DFT results

CoCu (P63/mmc) by PET-OMat-S (machine-learned potential) -> bulk modulus B 170 GPa
InN (P63/mmc) by PBEsol -> bulk modulus B 166 GPa; vs experimental value: InN (wurtzite, P63mc): bulk modulus 139 GPa (X-ray)
tin(II) selenide (Fm-3m), on the lattice of GeSe by LDA -> bulk modulus B 128 GPa; vs experimental value: unstrained SnSe (alpha-SnSe, GeS type, orthorhombic Pnma): bulk modulus 31.1 GPa (synchrotron powder XRD in DAC)
MgCd2 (Fd-3m) by PET-OMAD-S (machine-learned potential) -> bulk modulus B 54 GPa
InAl2Sb3 (I-4m2) by LDA -> bulk modulus B 54 GPa
3R-tungsten disulphide by LDA -> bulk modulus B 70 GPa; vs experimental value: WS2 (P63/mmc): bulk modulus 61 GPa
zirconium boride (P6/mmm), on the lattice of TaB2 by PET-OMat-S (machine-learned potential) -> bulk modulus B 353 GPa; vs experimental value: unstrained ZrB2 (P6/mmm): bulk modulus 240.1 GPa (single crystal, 300 K, rectangular parallelepiped resonance)
TaTi3Si4 (Pmmm) by PET-OMAD-S (machine-learned potential) -> bulk modulus B 141 GPa
BaSrZrGeO6 (F-43m) by rigid-ion Morse (force field) -> bulk modulus B 187 GPa
InAlS3 (R-3) by PBEsol -> bulk modulus B 90 GPa
barium yttrium tantalate (P4/mmm) by MACE-MPA-0+D3(BJ) (machine-learned potential) -> bulk modulus B 137 GPa; vs experimental value: Ba2YTaO6 (Fm-3m): bulk modulus 157 GPa (powder, synchrotron X-ray diffraction in a diamond anvil cell)
AgHgPS3 (Cc) by PET-OMAD-S (machine-learned potential) -> bulk modulus B 37 GPa
TaNbW2 (P2/m) by SevenNet-0 (machine-learned potential) -> bulk modulus B 251 GPa
GaAl2As3 (P3m1) by PET-MAD-S 1.6 (machine-learned potential) -> bulk modulus B 67 GPa
In3Al2P5 (Imm2) by GFN1-xTB (tight binding) -> bulk modulus B 69 GPa
YSc2AlN4 (P2/m) by PET-OMAD-S (machine-learned potential) -> bulk modulus B 192 GPa
CdZn3O4 (I-42m) by MACE-MPA-0 (machine-learned potential) -> bulk modulus B 117 GPa
PbNi3SnS2 (R-3m) by SevenNet-l3i5 (machine-learned potential) -> bulk modulus B 59 GPa
tantalum metal (Im-3m) by PBE -> bulk modulus B 197 GPa; vs experimental value: bulk modulus 196.3 GPa (bcc, polycrystal, 298 K)
PbGeSi2O8 (Pm) by PET-OMAD-S+D3(BJ) (machine-learned potential) -> bulk modulus B 220 GPa
VGeSi (I4mm) by PET-OMat-S (machine-learned potential) -> bulk modulus B 150 GPa
PdPtSi (P-62m) by PET-OMat-S (machine-learned potential) -> bulk modulus B 189 GPa
hcp In (P63/mmc), started as hcp by PBEsol -> bulk modulus B 44 GPa; vs experimental value: In (I4/mmm): bulk modulus 41 GPa (298 K)
FePd3Co3Al (P-4m2) by PET-OMat-S (machine-learned potential) -> bulk modulus B 143 GPa